Calculated properties

[HSE06+D3] C2N4O4Se3 (space group C2/c): average of the 2 shortest interatomic distances from the Se site = 1.771 angstrom
[BEEF-vdW] LuMoN3 (space group Ama2): mean atomic volume = 14.4 Å³ per atom
[r2SCAN meta-GGA] TaWMo2C4 (space group P3m1), at 1.5 GPa: mean atomic volume = 10.6 Å³ per atom
[PBEsol+SOC] Hf3Fe (space group Pm-3n) (remark: not the ground state): electronic DOS in a window of about ±0.2 eV centered on the Fermi energy = 1.491 states/eV per atom, maximum local spin moment = 1.948 Bohr magnetons, maximum on-site orbital magnetic moment (absolute value) = 0.088 Bohr magnetons
[DFT (PBEsol)] Ba3SrTa2O9 (space group P63/m), +0.8% biaxial strain in the (0001) plane: mean atomic volume = 16.4 Å³ per atom [experiment: unstrained Ba3SrTa2O9 (P63/m): volume 16.35 Å³/atom (diffraction)]
[MS-PBEl] Ba3MgRh2O8 (space group P-3m1) (remark: doubtful: it includes the strain energy of another functional's geometry): ΔHf = -1.65 eV per atom
[DFT (PBEsol)] SrCd2YTe4 (space group P2/m): bulk modulus B0 = 41 GPa
[r2SCAN meta-GGA] SrAu3 (space group R-3m): mean atomic volume = 24.1 Å³ per atom
[DFT (PBEsol)] BeZnSi2P4 (space group Aem2): ΔHf = -0.30 eV per atom
[DFT (PBEsol)] Ag3SO4F (space group P-43m): ΔHf = -0.88 eV per atom
[rSCAN] Hf2NbSe3Te3 (space group P3m1): electronic DOS in a window of about ±0.2 eV centered on the Fermi energy = 0.421 states/eV per atom
[r2SCAN meta-GGA] Ti4Mn3Pd (space group P4/mmm), +0.8% uniaxial strain along [110] (remark: doubtful): electronic DOS in a window of about ±0.2 eV centered on the Fermi energy = 0.710 states/eV per atom, DOS spin polarization near EF = -54.43 %, maximum local spin moment = 2.518 Bohr magnetons, E(ε) − E(0) = 0.558 meV per atom, uniaxial tensile stress (negative in compression) = 1.467 GPa
[DFT (PBEsol)] Nb5CoSi2 (space group P-4m2): C33 = 401.4 GPa, C44 = 56.63 GPa, VRH Poisson's ratio = 0.317, polycrystalline longitudinal sound velocity = 6.293 km/s, vt (polycrystal) = 3.256 km/s, Debye temperature from elastic constants = 437.4 K
[GFN1-xTB (tight binding)] ordered Sn0.5Si2.5N4 (space group F-43m): electron effective mass m* = 0.42 m_e
[DFT (PBEsol)] TaNi2Mo8 (space group C2/m): ΔHf = 0.10 eV per atom
[GLLB-SC] Al2Se3 (space group Pna21): calculated energy band gap = 2.50 eV [experiment: Al2Se3 (α): band gap 3.1 eV]